Within r²SCAN+rVV10, Cs2Pb2O3 (I2_13, No. 199) is found to have a bulk modulus of 24 GPa.

CuCdVO4 (Cmcm, No. 63) was studied in r2SCAN, where its bulk modulus equals 116 GPa.

Ni3Cu2Ga (P4/mmm, No. 123) was studied in r2SCAN, where its bulk modulus equals 191 GPa.

Ba3P4 (Fdd2) was studied in r2SCAN, where its bulk modulus equals 37 GPa.

Within r2SCAN, Ag2BeSnSe4 (I-4, No. 82) is found to have a bulk modulus of 56 GPa.

PbTi2O6 (C2/m) was studied in r²SCAN+U, where its bulk modulus equals 159 GPa.

Zr5H8 (I4/m, No. 87) was studied in PBEsol, where its bulk modulus equals 137 GPa.

Mg4FeO5 (C2/m, No. 12) was studied in r²SCAN+U, where its bulk modulus equals 159 GPa. In the lab, Mg0.8Fe0.2O (alloy, cubic B1 (rocksalt), high-spin, Fm-3m) shows a bulk modulus of 158 GPa (300 K, synchrotron powder XRD in diamond-anvil cell).

NiSiO3 (C2/c, No. 15) was studied in r²SCAN+U, where its bulk modulus equals 125 GPa.

Within r²SCAN+rVV10, CdGaSbTe (R3m, No. 160) is found to have a bulk modulus of 48 GPa.

KCo2Se3 (P2_1/m, No. 11) was studied in r2SCAN, where its bulk modulus equals 32 GPa.

Within r²SCAN+rVV10, NiH6C4O6 (P21/c) is found to have a bulk modulus of 18 GPa.

Within r2SCAN, SnNb2O6 (C2/c) is found to have a bulk modulus of 112 GPa.

Fe6CoGe (R3m, No. 160) was studied in r2SCAN, where its bulk modulus equals 168 GPa.

Ti2AlB6 (P6/mmm, No. 191) was studied in r2SCAN, where its bulk modulus equals 234 GPa.

Within r2SCAN, Na2ZnSi2O6 (Fdd2, No. 43) is found to have a bulk modulus of 62 GPa.

Within r2SCAN, FePd10B3 (Fm-3m, No. 225) is found to have a bulk modulus of 202 GPa.

Within r²SCAN+rVV10, eulytine (Bi4Si3O12) is found to have a bulk modulus of 73 GPa.

Within r2SCAN, SrCu2CdSn (Cm, No. 8) (no spin) is found to have a bulk modulus of 56 GPa.

Within r2SCAN, Ru3Si (P4/mmm) is found to have a bulk modulus of 304 GPa.

SrMg2Pd (Cmcm) was studied in r2SCAN, where its bulk modulus equals 38 GPa.

Within r2SCAN, rock-salt ThC (Fm-3m) (no spin) is found to have a bulk modulus of 139 GPa. Experiment gives ThC (Fm-3m) a bulk modulus of 147 GPa (for a composition of about ThC₀.₉₅, at 300 K, by x-ray diffraction under pressure, on a powder).

NaCuSe2 (Pnnm, No. 58) was studied in r2SCAN, where its bulk modulus equals 31 GPa.

In3CrO6 (Ia-3, No. 206) was studied in r2SCAN, where its bulk modulus equals 180 GPa.